Computed values

Crystal; Symmetry; Case; Theory; Result; experiment
rock salt lead monotelluride; -; -; SCAN; atomic volume 34.1 Å3/atom; volume = 33.61 Å³/atom (298 K, diffraction)
ZrS2 (zirconium disulphide); Pca21; ε = +1.5% along [100], all other strain components zero; HSE06@PBE; calculated bandgap 1.86 eV; unstrained ZrS2 (phase not stated): band gap = 1.68 eV (single crystal, 298 K, indirect, E perpendicular to c, optical transmission)